First-principles data

At the DFT (PBEsol) level, tetragonal InGa₂PSb₂ (I4̄m2) (remark: without LO-TO splitting) shows a highest zone-center phonon frequency of 303 cm-1.

According to DFT (PBEsol), trigonal LaZrSbO₆ (P312) has a calculated band gap of 3.3 eV.

At the MACE-MPA-0+D3(BJ) (machine-learned potential) level, double perovskite Ba2ScNbO6 (Fm-3m) shows a volume of 14 Å³/atom.

According to PET-OMAD-S (machine-learned potential), tetragonal LiAgIn₂Te₄ (I4̄) has an elastic constant C44 of 18.53 GPa, a Poisson's ratio (Hill average) of 0.314, a longitudinal speed of sound in a polycrystal of 3.083 km/s, a transverse speed of sound in a polycrystal of 1.605 km/s and an elastic Debye temperature of 167.2 K.

According to EAM (force field), B19 TiPt (remark: without LO-TO splitting) has a highest zone-center phonon frequency of 257 cm-1.

According to HISS, V4Au3 (P6/mmm) has a density of states within about 0.4 eV of the Fermi level of 0.908 states/eV per atom.

At the PBEsol0 level, trigonal CsTl₂I₃ (P3̄m1) shows a volume of 46 Å³/atom.

When ZnSe (P63mc) is measured, the volume is 22.39 Å³/atom (diffraction). According to r2SCAN+D4, wurtzite ZnSe has a volume of 22 Å³/atom.